DFT results

Calculations on β-AgI (space group P6$_{3}$mc, no. 186) with CHGNet 0.3.0 (machine-learned potential) (remark: without LO-TO splitting) yield a maximum zone-center phonon frequency (no LO-TO splitting) of 75 cm-1. Experiment gives AgI (P63mc) a highest zone-centre phonon of 112 cm⁻¹ (nanostructure, Raman scattering).
With DFT (LDA), we obtain for Ag$_{3}$Mg$_{4}$NiSb$_{4}$ (space group P$\bar{4}$3m, no. 215) a mean atomic volume of 20.6 Å³ per atom.